First-principles data

Within rev-vdW-DF2, GeSb2S2Te2 (space group R3m, #160) is found to have a ΔE_f of -0.23 eV/atom.
rutile chromium(IV) oxide (space group P42/mnm, #136) was studied in MACE-MPA-0 (machine-learned potential), where its atomic volume equals 10.1 Å³/atom. Experiment gives CrO2 (P42/mnm) a volume of 9.50 Å³/atom (diffraction).
Within PBEsol, ScSiGeNbO8 (space group I-4m2, #119) is found to have a conduction-band effective mass of 2.15 m_0.
A two-dimensional structure of TlGaSeTe was studied in r2SCAN, where its electronic DOS in a window of about ±0.4 eV centered on the Fermi energy equals 0.079 states/eV per atom.
Mg4AsBrCl4 (space group Amm2) was studied in r2SCAN (remark: doubtful), where its directionally averaged hole effective mass (harmonic mean) equals 5.517 m_0.
Zn at the Ni position (12-fold site) in Ni6TlAlN2 (space group P4/mmm, #123) (16.7% Zn) was studied in PBEsol, where its electronic DOS in a window of about ±0.4 eV centered on the Fermi energy equals 0.594 states/eV per atom.
Within r2SCAN, neutral antisite Te on the Hg sublattice in ordered Cd0.5Hg0.5Se0.5Te0.5 (space group Pmm2, #25) (32-atom cell, from the pure elements) is found to have a formation enthalpy of 1.83 eV.
Within RPBE, a (0001)-oriented film of zinc metal (Zn) (about 7 Å thick, with Hg for the outermost Zn) is found to have an electron work function of 3.72 eV.